Calculated properties

W3MoS4Se4 in P3m1 by PET-OMAD-S (machine-learned potential) (remark: doubtful: it includes the strain energy of another functional's geometry) → ΔEf -0.76 eV/atom
YAlO3 in R32 by r2SCAN → C33 240.1 GPa, C44 77.92 GPa, Poisson's ratio (Hill) 0.311, aggregate compressional wave velocity VP 7.863 km s⁻¹, vt (polycrystal) 4.120 km s⁻¹, elastic Debye temperature θD 610.1 K [expt.: YAlO3 (Pnma): longitudinal speed of sound 8.13 km/s (at room temperature, from the elastic moduli and density); YAlO3 (perovskite structure, Pnma): transverse speed of sound 4.57 km/s (polycrystal)]
KNa5NiO4 (potassium sodium nickel oxide) in Cc by r2SCAN → maximum site-projected spin moment 1.540 μB
Al4PAs3 in Pc by MACE-MPA-0 (machine-learned potential) → lowest ω_opt(Γ) (< 0 if imaginary) 84.13 cm^-1
MgZnSe2 (magnesium zinc selenide) in Pmn21 by PBEsol → lattice constant a 4.080 angstrom, b 7.147 angstrom, length of lattice vector c 6.651 angstrom, density 4.240 g/cc, mean distance to the closest neighbouring atom 2.473 angstrom
RbLaSi4 (rubidium lanthanum silicide) in Pmmm by r2SCAN → N(E) within ~0.2 eV of EF 0.294 states/eV per atom
Sr2MnCoO6 (strontium manganese cobalt oxide) in P4/mmm by AM05 → N(E) within ~0.2 eV of EF 0.578 states/eV per atom, near-EF spin polarization 17.28 %, maximum site-projected spin moment 2.278 μB
TaMo3S5Se3 in P3m1 by LDA (remark: doubtful) → maximum site-projected spin moment 0.000 μB
In2NSb in P4/mmm by PBEsol → average volume per atom 21.2 Å³/atom
Ni2AgSn in Fm-3m by PBE → bulk elastic modulus 134 GPa
HfZr2O6 (hafnium zirconium oxide) in P-3m1, at 2 GPa by PBE → calculated lowest direct band-gap energy E_dir 3.747 eV
In2AsSb in P-4m2 by PBEsol → average volume per atom 31.3 Å³/atom